Computed values

ordered Sn$_{0.125}$Si$_{0.875}$ (R3), -1.5% (11-20) biaxial strain; DFT-PBEsol; lattice constant c 5.614 Å; ρ 3.488 g/cc; mean NN distance 2.367 Å; minimum first-shell coordination distance d$_{min}$ of Si 2.322 Å; d$_{max}$ from Si to its first coordination shell 2.573 Å; strain perpendicular to the (11-20) plane 0.780 %
ordered In$_{0.5}$Al$_{0.5}$N (P3m1), -2% (10-10) biaxial strain; DFT-PBEsol; lattice constant c 5.340 Å; ρ 5.597 g/cc; mean NN distance 1.934 Å; minimum first-shell coordination distance d$_{min}$ of N 1.848 Å; d$_{max}$ from N to its first coordination shell 2.151 Å; strain perpendicular to the (10-10) plane 1.637 %
thallium telluride Tl$_{5}$Te$_{3}$ (I4/mcm), +2% (100) biaxial strain; DFT-PBEsol; lattice constant c 12.96 Å; ρ 9.293 g/cc; mean NN distance 3.184 Å; minimum first-shell coordination distance d$_{min}$ of Tl 3.166 Å; d$_{max}$ from Tl to its first coordination shell 4.085 Å; strain perpendicular to the (100) plane -1.600 %; vs experimental value: unstrained Tl5Te3 (Cr5B3 type, I4/mcm): density 9.29 g/cm³ (X-ray density, X-ray diffraction); unstrained Tl5Te3 (tetragonal, I4/mcm): a = 8.929, c = 12.607 Å (298 K)
hafnium molybdenum nitride HfMo$_{2}$N$_{3}$ (P6$_{3}$/mmc), +1% (11-20) biaxial strain; DFT-r2SCAN; lattice constant c 17.38 Å; ρ 10.66 g/cc; mean NN distance 2.213 Å; minimum first-shell coordination distance d$_{min}$ of Hf 2.254 Å; d$_{max}$ from Hf to its first coordination shell 2.260 Å; strain perpendicular to the (11-20) plane -0.747 %
Ba2CaWO6 (I4/m), -4.5% biaxial strain in the (110) plane; DFT-r2SCAN; lattice constant c 8.083 Å; ρ 7.037 g/cc; mean NN distance 2.096 Å; minimum first-shell coordination distance d$_{min}$ of Ca 2.155 Å; d$_{max}$ from Ca to its first coordination shell 2.391 Å; strain perpendicular to the (110) plane 3.147 %; vs experimental value: unstrained Ba2CaWO6 (I4/m): a = 5.93, c = 8.397 Å (diffraction)
K-Au compound KAu$_{5}$ (P6/mmm); DFT-r2SCAN (remark: doubtful); lattice constant c 4.508 Å; vs experimental value: a = 5.663, c = 4.483 Å (diffraction)
lead titanium tantalum oxide Pb$_{2}$TiTaO$_{6}$ (P4/mmm), -1% [100] uniaxial strain; DFT-PBEsol; lattice constant c 8.008 Å; ρ 9.707 g/cc; mean NN distance 2.126 Å; minimum first-shell coordination distance d$_{min}$ of Pb 2.682 Å; d$_{max}$ from Pb to its first coordination shell 2.965 Å; mean strain normal to the load axis 0.255 %
TiC (titanium monocarbide) (P6$_{3}$/mmc), -2% (10-10) biaxial strain; DFT-PBEsol; lattice constant c 4.166 Å; ρ 4.287 g/cc; mean NN distance 2.069 Å; minimum first-shell coordination distance d$_{min}$ of C 2.069 Å; d$_{max}$ from C to its first coordination shell 2.083 Å; strain perpendicular to the (10-10) plane 2.168 %; vs experimental value: unstrained TiC (NaCl type, Fm-3m): density 4.938 g/cm³ (X-ray density)
SnSi4C5 (R3m), -1.5% biaxial strain in the (10-10) plane; DFT-PBEsol; lattice constant c 38.62 Å; ρ 4.344 g/cc; mean NN distance 1.882 Å; minimum first-shell coordination distance d$_{min}$ of C 1.831 Å; d$_{max}$ from C to its first coordination shell 2.037 Å; strain perpendicular to the (10-10) plane 0.619 %
Mn-Au compound MnAu$_{2}$ (I4/mmm), -1.5% (001) biaxial strain; DFT-PBEsol (remark: doubtful); lattice constant c 8.877 Å; d$_{max}$ from Mn to its first coordination shell 3.026 Å; vs experimental value: unstrained MnAu2 (MoSi2 type, I4/mmm): a = 3.37, c = 8.78 Å
TaTe$_{2}$ (tantalum(IV) telluride) (R-3m), -3% [11-20] uniaxial strain; PBE+D3(BJ); lattice constant c 20.67 Å; ρ 9.515 g/cc; mean NN distance 2.781 Å; minimum first-shell coordination distance d$_{min}$ of Te 2.781 Å; d$_{max}$ from Te to its first coordination shell 2.793 Å; mean strain normal to the load axis 0.573 %; vs experimental value: unstrained TaTe2 (rhombohedral, R-3m): density 9.4 g/cm³
strontium titanium niobium oxide Sr$_{2}$TiNbO$_{6}$ (P4/mmm), -0.8% [100] uniaxial strain; DFT-PBE; lattice constant c 8.021 Å; ρ 5.346 g/cc; mean NN distance 2.143 Å; minimum first-shell coordination distance d$_{min}$ of Ti 1.988 Å; d$_{max}$ from Ti to its first coordination shell 2.007 Å; mean strain normal to the load axis 0.176 %
rutile-type zirconium oxide, -2.4% (100) biaxial strain; DFT-PBE; lattice constant c 3.188 Å; ρ 5.311 g/cc; mean NN distance 2.096 Å; minimum first-shell coordination distance d$_{min}$ of O 2.096 Å; d$_{max}$ from O to its first coordination shell 2.120 Å; strain perpendicular to the (100) plane 3.039 %; vs experimental value: unstrained ZrO2 (monoclinic baddeleyite, P21/c): density 5850 kg/m³ (298 K)
lithium tantalum niobium oxide Li$_{2}$TaNbO$_{6}$ (R3), +0.8% [11-20] uniaxial strain; DFT-PBEsol; lattice constant c 13.77 Å; ρ 6.034 g/cc; mean NN distance 1.933 Å; minimum first-shell coordination distance d$_{min}$ of Li 2.040 Å; d$_{max}$ from Li to its first coordination shell 2.294 Å; mean strain normal to the load axis -0.163 %
Ti$_{5}$Al$_{2}$C$_{3}$ MAX phase, +1% (10-10) biaxial strain; DFT-PBEsol; lattice constant c 48.70 Å; ρ 4.170 g/cc; mean NN distance 2.246 Å; minimum first-shell coordination distance d$_{min}$ of C 2.055 Å; d$_{max}$ from C to its first coordination shell 2.188 Å; strain perpendicular to the (10-10) plane -0.402 %; vs experimental value: unstrained Ti5Al2C3 (R-3m): a = 3.064, c = 48.23 Å (powder, X-ray diffraction)
tantalum tungsten nitride TaWN$_{2}$ (P-6m2), -2.25% (10-10) biaxial strain; DFT-PBEsol; lattice constant c 5.614 Å; ρ 16.20 g/cc; mean NN distance 2.161 Å; minimum first-shell coordination distance d$_{min}$ of N 2.154 Å; d$_{max}$ from N to its first coordination shell 2.197 Å; strain perpendicular to the (10-10) plane 1.627 %
HCl (hydrogen chloride) (I4mm), 2 GPa; r2SCAN+D3(BJ); lattice constant c 4.938 Å; ρ 1.878 g/cc; mean NN distance 1.284 Å; minimum first-shell coordination distance d$_{min}$ of Cl 1.284 Å; d$_{max}$ from Cl to its first coordination shell 1.284 Å; vs experimental value: HCl (β, Fm-3m) at ambient pressure: density 1.47 g/cm³ (107 K)
strontium titanium ruthenium oxide Sr$_{2}$TiRuO$_{6}$ (I4/m), +0.5% (100) biaxial strain; DFT-PBE; lattice constant c 7.923 Å; ρ 5.665 g/cc; mean NN distance 2.124 Å; minimum first-shell coordination distance d$_{min}$ of Sr 2.745 Å; d$_{max}$ from Sr to its first coordination shell 2.845 Å; strain perpendicular to the (100) plane -0.387 %
Pt5SSe6Te3 (P3m1); r2SCAN+D3(BJ) (remark: doubtful); lattice constant c 26.10 Å
beta-trisilicon tetranitride, -3% [1-100] uniaxial strain; DFT-PBE; lattice constant c 2.938 Å; ρ 3.174 g/cc; mean NN distance 1.733 Å; minimum first-shell coordination distance d$_{min}$ of N 1.726 Å; d$_{max}$ from N to its first coordination shell 1.750 Å; mean strain normal to the load axis 0.832 %; vs experimental value: unstrained Si3N4 (β (hP14), P63/m): a = 7.608, c = 2.911 Å; unstrained Si3N4 (β, P63/m): density 3170 kg/m³
MnGaGe (P4/nmm), -1% biaxial strain in the (100) plane; DFT-PBE; lattice constant c 5.815 Å; ρ 7.240 g/cc; mean NN distance 2.511 Å; minimum first-shell coordination distance d$_{min}$ of Ge 2.503 Å; d$_{max}$ from Ge to its first coordination shell 2.792 Å; strain perpendicular to the (100) plane 1.117 %; vs experimental value: unstrained MnGaGe (Cu2Sb type, P4/nmm): a = 3.963, c = 5.895 Å
anti-Ruddlesden–Popper Ba$_{4}$As$_{2}$O (I4/mmm), +1.6% (100) biaxial strain; DFT-PBEsol; lattice constant c 17.41 Å; ρ 5.094 g/cc; mean NN distance 2.918 Å; minimum first-shell coordination distance d$_{min}$ of O 2.559 Å; d$_{max}$ from O to its first coordination shell 2.617 Å; strain perpendicular to the (100) plane -0.683 %; vs experimental value: unstrained Ba4As2O (I4/mmm): c = 17.336 Å
tantalum niobium carbide TaNb$_{6}$C$_{7}$ (R-3m), +2% [11-20] uniaxial strain; DFT-PBE; lattice constant c 54.10 Å; ρ 8.570 g/cc; mean NN distance 2.232 Å; minimum first-shell coordination distance d$_{min}$ of Ta 2.225 Å; d$_{max}$ from Ta to its first coordination shell 2.246 Å; mean strain normal to the load axis -0.483 %
tungsten ruthenium oxide WRuO$_{4}$ (Cmmm), 8 GPa; DFT-PBEsol; lattice constant c 2.740 Å; ρ 9.274 g/cc; mean NN distance 1.937 Å; average distance from the Ru site to its 6 nearest neighbors 1.985 Å